Calculated properties

LDA gives BaCaPb2O6 (space group P4/mmm) a volumetric mass density of 7.794 g/cm^3, a mean distance to the closest neighbouring atom of 2.252 Å, a lattice parameter along the a axis of 4.186 Å, a unit-cell parameter c of 8.361 Å and a mean Pb-site bond distance (CN = 6) of 2.093 Å. GGA-PBE predicts that HfNbN2 (space group P-6m2, hexagonal) has a volumetric mass density of 9.472 g/cm^3, a mean distance to the closest neighbouring atom of 2.134 Å, a lattice parameter along the a axis of 3.697 Å, a unit-cell parameter c of 4.436 Å and a mean Nb-site bond distance (CN = 5) of 2.168 Å. GGA-PBE predicts that B-Ta2O5 (space group C2/c) has a volumetric mass density of 8.449 g/cm^3, a b-axis length of 4.929 Å, a unit-cell parameter c of 5.593 Å, a conventional-cell β of 103.2 deg and a mean Ta-site bond distance (CN = 6) of 2.018 Å. When it is measured, a = 12.785, b = 4.854, c = 5.528 Å (X-ray powder diffraction, on the paper's own axes). When Ta2O5 (phase not stated) is measured, the density is 8.2 g/cm³ (given as specific gravity). r²SCAN predicts that ordered Ta1.5Nb1.5CP2 (space group P-3m1, trigonal) has a volumetric mass density of 9.215 g/cm^3, a mean distance to the closest neighbouring atom of 2.385 Å, a lattice parameter along the a axis of 3.365 Å, a unit-cell parameter c of 17.81 Å and a mean P-site bond distance (CN = 6) of 2.553 Å. rev-vdW-DF2 gives SnZnTe2 (space group R3m) a volumetric mass density of 5.500 g/cm^3, a mean distance to the closest neighbouring atom of 2.717 Å, a lattice parameter along the a axis of 4.283 Å, a unit-cell parameter c of 25.04 Å and a mean Te-site bond distance (CN = 3) of 2.766 Å. GGA-PBEsol gives Bi2TiCoO6 (space group Fm-3m, cubic) a volumetric mass density of 9.174 g/cm^3, a mean distance to the closest neighbouring atom of 2.057 Å, a lattice parameter along the a axis of 7.660 Å and a mean Bi-site bond distance (CN = 12) of 2.708 Å. GGA-PBEsol gives AgCuAl (space group I4mm, tetragonal) a volumetric mass density of 7.798 g/cm^3, a mean distance to the closest neighbouring atom of 2.585 Å, a lattice parameter along the a axis of 3.120 Å, a unit-cell parameter c of 8.683 Å and a mean Al-site bond distance (CN = 14) of 2.806 Å. r²SCAN predicts that Ba3HfSn2S9 (space group Cmmm, orthorhombic) has a volumetric mass density of 4.886 g/cm^3, a mean distance to the closest neighbouring atom of 2.689 Å, a lattice parameter along the a axis of 7.089 Å, a b-axis length of 21.36 Å, a unit-cell parameter c of 5.013 Å and a mean radius of the first coordination shell around the barium site of 3.508 Å. GGA-PBEsol gives LiIn (space group Fd-3m, cubic) a volumetric mass density of 5.195 g/cm^3, a mean distance to the closest neighbouring atom of 2.935 Å, a lattice parameter along the a axis of 6.778 Å and a mean In-site bond distance (CN = 8) of 2.935 Å. In experiments on it, the density is 5.158 g/cm³ (single crystal, 293 K) and a = 6.793 Å (NaTl type, 300 K). GGA-PBEsol predicts that zinc-blende scandium(III) nitride (space group F-43m, cubic) has a volumetric mass density of 3.455 g/cm^3, a mean distance to the closest neighbouring atom of 2.096 Å, a lattice parameter along the a axis of 4.840 Å and a mean Sc-site bond distance (CN = 4) of 2.096 Å. Experimentally, ScN (phase not stated) has a density of 4.21 g/cm³ (theoretical density, cubic). GGA-PBEsol gives metallic silver (space group R-3m, rhombohedral) a volumetric mass density of 10.74 g/cm^3, a mean distance to the closest neighbouring atom of 2.863 Å, a lattice parameter along the a axis of 2.870 Å, a unit-cell parameter c of 21.03 Å and a smallest separation between any silver atom and another atom of 2.863 Å. Experiment gives Ag (Fm-3m) a density of 10.49 g/cm³ (at STP). GGA-PBEsol gives Ni8CP (space group P4/mmm, tetragonal) a volumetric mass density of 7.347 g/cm^3, a mean distance to the closest neighbouring atom of 2.040 Å, a lattice parameter along the a axis of 3.888 Å, a unit-cell parameter c of 7.663 Å and a mean P-site bond distance (CN = 6) of 1.988 Å.